## TiO2 (Fd-3m), -2.4% biaxial strain in the (001) plane
LAK results
mean atomic volume: 24.6 A^3/atom
measured: unstrained TiO2 (P42/mnm): volume = 10.41 Å³/atom (diffraction)

## copper gallium oxide (P-6m2, No. 187)
MACE-MPA-0 (machine-learned potential) results
mean atomic volume: 11.6 A^3/atom
measured: CuGaO2 (R-3m): volume = 11.32 Å³/atom (diffraction)

## yttrium niobate (Cmmm, No. 65), at p = 7.5 GPa
PBE results
mean atomic volume: 12.9 A^3/atom
measured: YNbO4 (C2/c) at ambient pressure: volume = 12.22 Å³/atom (diffraction)

## Ta2CN (P3m1, No. 156)
PBEsol results
mean atomic volume: 13.3 A^3/atom

## MoTiTe4 (P4/mmm), +0.75% biaxial strain in the (001) plane
SevenNet-0 (machine-learned potential) results
mean atomic volume: 25.9 A^3/atom

## ZnO (F-43m)
PBE+D3(BJ) results
mean atomic volume: 12.1 A^3/atom
measured: ZnO (P63mc): volume = 11.90 Å³/atom (293 K, diffraction)

## GaB2N3 (Imm2, No. 44), (001)-plane biaxial strain: +0.8%
PBEsol results
mean atomic volume: 7.5 A^3/atom

## Ni3Sn2Sb2 (C2/m, No. 12), +1.5% uniaxial strain parallel to [001]
r2SCAN results
mean atomic volume: 18.2 A^3/atom